DFT results

Hg2STe (space group P-4m2)
functional: PET-OMat-S (machine-learned potential)
volume: 31.8 Å³ per atom

Mg2TiSiO6 (space group No. 146)
functional: PBEsol
volume: 9.5 Å³ per atom

HfSnO4 (hafnium tin oxide) (space group No. 65), +1.6% (100) biaxial strain
functional: PBE
volume: 13.0 Å³ per atom

Ga3PAsSb (space group P3m1)
functional: r²SCAN+rVV10
volume: 23.6 Å³ per atom

SnPtSe4 (space group P-3m1)
functional: rVV10
volume: 24.2 Å³ per atom

Cd2HgTe3 (cadmium mercury telluride) (space group No. 119)
functional: PBEsol
volume: 34.4 Å³ per atom

B1 InN
functional: WC
volume: 12.8 Å³ per atom
experimental value: InN (P63mc): volume = 15.39 Å³/atom (diffraction)

GeGa2Te4 (space group No. 160)
functional: rev-vdW-DF2
volume: 27.1 Å³ per atom

galena (PbS) (space group Fm-3m)
functional: PET-OMat-S (machine-learned potential)
volume: 27.0 Å³ per atom
experimental value: volume = 26.15 Å³/atom (diffraction)

Hf5NbC6 (hafnium niobium carbide) (space group No. 12), +2% (001) biaxial strain
functional: MACE-MPA-0 (machine-learned potential)
volume: 12.7 Å³ per atom

WVO4 (space group Cmmm), +1.2% uniaxial strain along [100]
functional: WC
volume: 10.6 Å³ per atom

intermetallic Hf2Au (space group No. 139), +1.5% (001) biaxial strain
functional: WC
volume: 20.2 Å³ per atom
experimental value: unstrained Hf2Au (I4/mmm): volume = 20.19 Å³/atom (diffraction)

L21 Ni2CuSn, uniaxially strained by -1.2% along [111]
functional: PBE
volume: 13.4 Å³ per atom
experimental value: unstrained Ni2CuSn (Fm-3m): volume = 13.05 Å³/atom (diffraction)

beta-quartz GeO2, pressure: 12 GPa
functional: PET-OMat-S+D3(BJ) (machine-learned potential)
volume: 14.3 Å³ per atom
experimental value: GeO2 (P42/mnm) at ambient pressure: volume = 9.23 Å³/atom (diffraction)

KTlAl2H8 (potassium thallium aluminum hydride) (space group No. 65)
functional: vdW-DF-cx
volume: 11.8 Å³ per atom

BaCaTiNbO6 (space group No. 99), pressure: 10 GPa
functional: PET-MAD-S 1.6 (machine-learned potential)
volume: 12.1 Å³ per atom

Hf2Ti3C5 (hafnium titanium carbide) (space group No. 166), +0.5% (0001) biaxial strain
functional: PBE
volume: 11.2 Å³ per atom

intermetallic MnRu3 (space group No. 194)
functional: MACE-MPA-0 (machine-learned potential)
volume: 13.4 Å³ per atom

NbMo3Se8 (niobium molybdenum selenide) (space group No. 25), -2.25% (001) biaxial strain
functional: GFN1-xTB (tight binding)
remark: doubtful: it relaxed to a cell whose proportions differ from the given one's by over 8%
volume: 18.5 Å³ per atom

MnFe2 (space group P-3m1), -0.75% biaxial strain in the (10-10) plane
functional: SevenNet-0 (machine-learned potential)
volume: 11.2 Å³ per atom

KLiO (space group F-43m)
functional: r²SCAN
volume: 16.3 Å³ per atom

double perovskite ScBa2TaO6 (space group No. 225), ordered P4/mmm structure with 100% unlike-atom pairs
functional: PBE
volume: 14.3 Å³ per atom

intermetallic Mn2FePtNi12 (space group No. 47), -2% (010) biaxial strain
functional: PBEsol
volume: 10.8 Å³ per atom

InGaN2 (indium gallium nitride) (space group No. 156)
functional: GFN1-xTB (tight binding)
volume: 15.0 Å³ per atom

InGaAlAs3 (space group P3m1), -4.5% biaxial strain in the (0001) plane
functional: PBE
volume: 23.9 Å³ per atom

PbBi6Se10 (lead bismuth selenide) (space group No. 166)
functional: GFN1-xTB (tight binding)
volume: 25.7 Å³ per atom

Hf2CrN3 (hafnium chromium nitride) (space group No. 12), ordered Immm structure
functional: PBEsol
volume: 10.5 Å³ per atom

berlinite AlPO4 (space group P3121)
functional: PBE
volume: 13.8 Å³ per atom
experimental value: volume = 12.86 Å³/atom (diffraction)

TiPt2CoSi4 (space group Pm), +1.5% uniaxial strain along [010]
functional: PBE
volume: 14.7 Å³ per atom

Al3AsSb2 (space group No. 44)
functional: PBE
volume: 27.9 Å³ per atom

TaMo3S6Se2 (space group Imm2), -1% uniaxial strain along [100]
functional: PBE+D3(BJ)
volume: 18.1 Å³ per atom

NaFeF3 (sodium iron fluoride) (space group No. 63)
functional: PBEsol
volume: 11.5 Å³ per atom
experimental value: volume = 11.95 Å³/atom (300 K, diffraction)